Calculations on Sc6MgCdC2 in Fm-3m (-1.5% biaxial strain in the (001) plane) with DFT (PBEsol) yield a volumetric mass density of 3.877 g cm⁻³, a mean nearest-neighbor separation of 2.435 Å, a shortest C–X distance (X in the first shell) of 2.236 Å, a maximum first-shell C–neighbour separation r_max of 2.306 Å and a lattice strain Δd/d0 of the (001) planes of 1.573 %.
Measurements on GeFe2O4 (Fd-3m) at ambient pressure find a volume of 10.63 Å³/atom (diffraction). Calculations on spinel GeFe2O4 (pressure: 3 GPa) with DFT (r2SCAN) yield a V/N of 10.3 Å3/atom.
With DFT-LDA, we obtain for TiNbO4 in #65 a density of states within about 0.2 eV of the Fermi energy of 0.562 states/eV per atom.
Calculations on SnSi4Ge5 in R3m (-1.5% biaxial strain in the (0001) plane) with GFN1-xTB (tight binding) yield a computed Eg of 0.00 eV.
Calculations on an isolated sheet of InGaTe2 with DFT (PBE) (remark: without LO-TO splitting) yield a highest phonon wavenumber at q = 0 (without LO–TO splitting) of 238 cm-1.
With PBE+D3(BJ), we obtain for SbB7N8 in #8 (uniaxially strained by -1.5% along [010]) (remark: doubtful: the k-mesh, or the interpolation on it, may be too coarse) a mean transverse strain ε_trans of 0.030 %.
Calculations on Co7FeNi8 in #69 with MACE-MPA-0 (machine-learned potential) yield a V/N of 11.0 Å3/atom.
Calculations on Sc5N4P in #12 with DFT (PBE) yield a lattice parameter a of 10.94 Å, a unit-cell edge length b of 3.242 Å, a unit-cell parameter c of 8.382 Å, a volumetric mass density of 3.976 g cm⁻³, a mean nearest-neighbor separation of 2.237 Å and a conventional-cell β of 118.9 deg.
With MACE-MPA-0 (machine-learned potential), we obtain for GaB4P5 in #44 (pressure: 0.5 GPa) a V/N of 12.9 Å3/atom.
Calculations on SrIr2 in Fd-3m with PET-MAD-S 1.6 (machine-learned potential) yield a wavenumber of the lowest-lying optical phonon at the Brillouin zone centre (negative if imaginary) of -31.28 cm-1.
With LAK, we obtain for 1T-WS2 (pressure: 1 GPa) a density of states within about 0.2 eV of the Fermi energy of 0.350 states/eV per atom and a Fermi velocity averaged over the Fermi surface of 4.770 10⁵ m/s.
With MACE-MPA-0 (machine-learned potential), we obtain for RuAl2B6 in #166 (remark: without LO-TO splitting) a highest phonon wavenumber at q = 0 (without LO–TO splitting) of 706 cm-1.
Calculations on CrSi3P3 in #4 with DFT (PBE) yield a lattice parameter a of 6.152 Å, a unit-cell edge length b of 5.928 Å, a unit-cell parameter c of 13.28 Å and a conventional-cell β of 90.00 deg.
Calculations on Sb2GaP3 in Imm2 (on the lattice of In2GaP3) with DFT (PBEsol) yield a mean nearest-neighbor separation of 2.433 Å and a mean Sb-site bond distance (CN = 4) of 2.637 Å.
With DFT (PBE), we obtain for Ga3PAs2 in #156 (lattice parameters set to In3PAs2 values) (remark: doubtful: the k-mesh, or the interpolation on it, may be too coarse) a transverse sound velocity vt of the polycrystalline aggregate of 2.613 km/s and a ΘD (elastic) of 276.0 K.
With HSE06@PBE, we obtain for Y3GaN4 in #156 a computed minimum direct energy gap of 2.054 eV.
With DFT (PBEsol), we obtain for PbZnTe2 in #140 (pressure: 3 GPa) a volumetric change of -5.363 %.
Calculations on GaAlNAs in P3m1 (+1.5% uniaxial strain along [0001]) with DFT (PBEsol) yield a density of states within about 0.2 eV of the Fermi energy of 0.113 states/eV per atom.
With MACE-MPA-0 (machine-learned potential), we obtain for Sn3N4 in P31c a wavenumber of the lowest-lying optical phonon at the Brillouin zone centre (negative if imaginary) of 63.45 cm-1.
With revPBE+D3(BJ), we obtain for Al2PSb in R-3m a V/N of 18.5 Å3/atom.
With PET-OMat-S (machine-learned potential), we obtain for Ga3Al3As5P in #156 (remark: without LO-TO splitting) a highest phonon wavenumber at q = 0 (without LO–TO splitting) of 390 cm-1.
With DFT (PBE), we obtain for PbBr2 in #166 an electron band mass of 0.45 mₑ.
Calculations on GaAlSb2 in P-4m2 with DFT (PBE) yield a V/N of 30.1 Å3/atom.
Calculations on BiRuO3 in #161 (uniaxially strained by +1.5% along [0001]) with DFT (PBE) yield a mean transverse strain ε_trans of -0.316 %.